GaBi3Se3Te3 (Pm)
functional: LDA
remark: without LO-TO splitting
highest-frequency Γ mode without LO–TO splitting: 188 cm⁻¹

RbKZn2P2 (P-3m1)
functional: PBEsol
remark: without LO-TO splitting
highest-frequency Γ mode without LO–TO splitting: 323 cm⁻¹

ordered YP0.25Sb0.75 (Cmmm), on the lattice of Sc4PSb3
functional: r²SCAN
remark: without LO-TO splitting
highest-frequency Γ mode without LO–TO splitting: 298 cm⁻¹

CaNiZnAl2 (I4mm), on the lattice of SrNiZnAl2
functional: PBEsol
remark: without LO-TO splitting
highest-frequency Γ mode without LO–TO splitting: 296 cm⁻¹

BaCu2O2 (I4_1/amd)
functional: r²SCAN
remark: without LO-TO splitting
highest-frequency Γ mode without LO–TO splitting: 612 cm⁻¹

SnCl3Br (Pmn2_1)
functional: MACE-MPA-0+D3(BJ) (machine-learned potential)
remark: without LO-TO splitting
highest-frequency Γ mode without LO–TO splitting: 364 cm⁻¹

zinc blende ZnSe, at 0.5 GPa
functional: HSE06
remark: without LO-TO splitting
highest-frequency Γ mode without LO–TO splitting: 206 cm⁻¹
experimental value: ZnSe (zinc blende, F-43m) at ambient pressure: highest zone-centre phonon 205 cm⁻¹ (powder, 300 K, Raman scattering)

Al4NAs3 (Amm2), +3% biaxial strain in the (010) plane, other dimensions held
functional: PBEsol
remark: without LO-TO splitting
highest-frequency Γ mode without LO–TO splitting: 527 cm⁻¹

AgNi7 (P4/mmm)
functional: SevenNet-l3i5 (machine-learned potential)
remark: without LO-TO splitting
highest-frequency Γ mode without LO–TO splitting: 283 cm⁻¹

Na2ScInCl6 (R3)
functional: PET-OMat-S (machine-learned potential)
remark: without LO-TO splitting
highest-frequency Γ mode without LO–TO splitting: 266 cm⁻¹

In5AlP6 (P3m1)
functional: r²SCAN
remark: without LO-TO splitting
highest-frequency Γ mode without LO–TO splitting: 435 cm⁻¹

CdSe (Fm-3m), -2.4% biaxial strain in the (110) plane
functional: HSE06
remark: without LO-TO splitting
highest-frequency Γ mode without LO–TO splitting: 122 cm⁻¹
experimental value: unstrained CdSe (wurtzite, P63mc): zone-centre TO phonon 21 meV, or 169 cm⁻¹ (300 K, E1)

MgO (P6_3mc)
functional: PBEsol
remark: without LO-TO splitting
highest-frequency Γ mode without LO–TO splitting: 681 cm⁻¹
experimental value: MgO (rocksalt, Fm-3m): highest zone-centre phonon 396.5 cm⁻¹ (single crystal, 295 K, infrared reflectance)

TiP (Fm-3m)
functional: PET-OMat-S (machine-learned potential)
remark: without LO-TO splitting
highest-frequency Γ mode without LO–TO splitting: 355 cm⁻¹

Ca8CdPd3 (P422)
functional: MACE-MPA-0 (machine-learned potential)
remark: without LO-TO splitting
highest-frequency Γ mode without LO–TO splitting: 184 cm⁻¹

NaH2I (Pmmn)
functional: MACE-MPA-0 (machine-learned potential)
remark: without LO-TO splitting
highest-frequency Γ mode without LO–TO splitting: 4338 cm⁻¹